crystal & symmetry & functional & volume per atom [Å³ per atom] & measured \\
\hline
Zr5Sn & Cmmm & r2SCAN meta-GGA & 23 & - \\
MgS3 & Fdd2 & r2SCAN meta-GGA & 20 & - \\
indium(II) sulfide (InS) & P63/mmc, No. 194 & r2SCAN meta-GGA & 28 & InS (Pnnm): volume = 23.29 Å³/atom (diffraction) \\
NbMnCo2 & Fm-3m & r2SCAN meta-GGA & 13 & - \\
Nb6V7 & R-3m, No. 166 & GGA-PBE & 16 & - \\
CsSnF3 & R3c & r2SCAN+rVV10 & 22 & CsSnF3 (P21/c): volume = 22.72 Å³/atom (296 K, diffraction) \\
tetragonal pentamolybdenum trisilicide & - & r2SCAN meta-GGA & 14 & volume = 14.17 Å³/atom (diffraction) \\
LiBeP & P4/nmm, No. 129 & r2SCAN+rVV10 & 13 & volume = 13.15 Å³/atom (diffraction) \\
K2Mo2O7 & P21/c & r2SCAN meta-GGA & 15 & K2Mo2O7 (P-1): volume = 15.79 Å³/atom (diffraction) \\
strontium digallide (SrGa2) & P6/mmm, No. 191 & r2SCAN meta-GGA & 26 & - \\
VMnFe2Co2 & P3m1, No. 156 & GGA-PBE & 12 & - \\
rubidium disilicate (Rb2Si2O5) & C2/c, No. 15 & r2SCAN+rVV10 & 17 & - \\
Rb2Sn2O3 & R-3m, No. 166 & r2SCAN meta-GGA & 23 & volume = 23.07 Å³/atom (diffraction) \\
CsAlTe2 & C2/c & r2SCAN+rVV10 & 40 & - \\
AsSCl & P21/c & HSE06+D3 & 24 & - \\
ClO2 & P-1 & r2SCAN+rVV10 & 15 & - \\